## Rb2KVF6 (space group #225)
PBEsol results
atomic volume: 17 Å³/atom
observed: volume 17.36 Å³/atom (diffraction)